At the rigid-ion Morse (force field) level, monoclinic TiSi₂O₆ in C2 (+0.8% biaxial strain in the (001) plane) shows a mean atomic volume of 14.6 Å³ per atom.
According to PET-MAD-S 1.6 (machine-learned potential), rhombohedral tin lead silicide (SnPbSi₆) in R3m (-1.5% biaxial strain in the (0001) plane) has a mean atomic volume of 23.5 Å³ per atom.
At the DFT (r2SCAN) level, monoclinic scandium aluminum yttrium nitride (Sc₂AlY₃N₆) in P2/m shows a mean atomic volume of 12.6 Å³ per atom.
According to DFT (r2SCAN), rhombohedral Li₆SbBi in R-3m (+0.5% biaxial strain in the (0001) plane) has a mean atomic volume of 18.2 Å³ per atom.
According to DFT (LDA), ZrSe2 in P42/nmc has a mean atomic volume of 22.8 Å³ per atom.
According to DFT (PBE), trigonal beryllium zinc oxide (BeZnO₂) in P3m1 has a mean atomic volume of 9.6 Å³ per atom.
At the PBE+U level, cubic potassium mercury nickel fluoride (K₂HgNiF₆) in Fm-3m shows a mean atomic volume of 16.2 Å³ per atom.
According to SevenNet-0 (machine-learned potential), Si2GeSn in P3m1 (-1% biaxial strain in the (0001) plane) has a mean atomic volume of 24.2 Å³ per atom.
At the GFN1-xTB (tight binding) level, Ti4AlN3 in P63/mmc shows a mean atomic volume of 10.2 Å³ per atom. In the lab, it shows a volume of 11.33 Å³/atom (diffraction).
According to PET-OMAD-S (machine-learned potential), orthorhombic TiSO₅ in Pnma (+0.8% biaxial strain in the (001) plane) has a mean atomic volume of 13.8 Å³ per atom. As measured, unstrained TiSO5 (Pnma) has a volume of 12.95 Å³/atom (298 K, diffraction).
At the MACE-MPA-0 (machine-learned potential) level, tetragonal indium lithium sulfide (InLiS) in P4/mmm shows a mean atomic volume of 22.6 Å³ per atom.
According to PET-OMat-S (machine-learned potential), orthorhombic hafnium tantalum zirconium silicide (HfTa₂ZrSi₄) in Pmm2 (+2% biaxial strain in the (001) plane) has a mean atomic volume of 17.3 Å³ per atom.
According to DFT (PBE), hexagonal hafnium silicide (HfSi) in P6₃/mmc (started as wurtzite) has a mean atomic volume of 24.0 Å³ per atom. Experiment gives HfSi (Pnma) a volume of 16.97 Å³/atom (diffraction).
At the PET-OMat-S (machine-learned potential) level, orthorhombic intermetallic MoAg in Cmmm (-2.4% biaxial strain in the (100) plane) shows a mean atomic volume of 16.3 Å³ per atom.
According to DFT (r2SCAN), hexagonal vanadium lead silicide (V₁₀Pb₃Si₃) in P-62m has a mean atomic volume of 15.5 Å³ per atom.
According to DFT (r2SCAN), monoclinic zinc indium sulfide (ZnIn₂S₄) in C2 has a mean atomic volume of 24.2 Å³ per atom. As measured, ZnIn2S4 (R3m) has a volume of 22.65 Å³/atom (diffraction).
At the DFT (PBEsol) level, ReMnAl2Ge2 in P-4m2 shows a mean atomic volume of 15.6 Å³ per atom.
According to SCAN, tetragonal YMg₂CAs in P4mm has a mean atomic volume of 18.6 Å³ per atom.
According to PET-OMAD-S (machine-learned potential), cubic rhodium sulfide (RhS₂) in Pa-3 has a mean atomic volume of 15.1 Å³ per atom. Measurements on it find a volume of 14.40 Å³/atom (diffraction).
According to DFT (PBEsol), ilmenite BiNaO₃ in R-3 (at 4.5 GPa) has a mean atomic volume of 13.8 Å³ per atom. Experimentally, BiNaO3 (R-3) at ambient pressure has a volume of 14.31 Å³/atom (diffraction).
According to MACE-MPA-0 (machine-learned potential), rhombohedral gallium aluminum selenide (GaAlSe₃) in R-3 has a mean atomic volume of 22.0 Å³ per atom.
According to PET-OMat-S (machine-learned potential), cubic intermetallic Li₂AuBi in F-43m has a mean atomic volume of 19.8 Å³ per atom. Experimentally, it has a volume of 18.38 Å³/atom (diffraction).
At the PET-OMAD-S (machine-learned potential) level, rhombohedral Nb₅CN₄ in R-3m (at 9 GPa) shows a mean atomic volume of 10.3 Å³ per atom.
At the DFT (PBEsol) level, orthorhombic CrCS in Pmn2₁ shows a mean atomic volume of 10.7 Å³ per atom.